Computed values

crystal & symmetry & case & method & calculated widest gap in the density of states around E$_{F}$ [eV] & calculated highest occupied to lowest unoccupied eigenvalue gap [eV] & lab value \\
\hline
CsAlO$_{2}$ & Fd$\bar{3}$m & $\mathrm{N_{O}}$ center, 1 in 16 & LDA & 3.595 & 0.000 & - \\
MgZnTe$_{2}$ & P$\bar{4}$m2 & - & HSE06 & 2.481 & 2.481 & - \\
GaAl$_{3}$O$_{6}$ & Cm & $\mathrm{V_{O}}^{×}$ center (site 5 of 6), 30-atom cell & HSE06@PBE & 4.274 & 4.274 & GaAl3O6 (alloy, R-3c): band gap 7.88 eV (film, XPS energy-loss onset) \\
CuPt-ordered Ga$_{2}$PAs & R3m & - & HSE06@PBE & 1.000 & 1.000 & GaP0.5As0.5 (alloy, F-43m): band gap 2.05 eV \\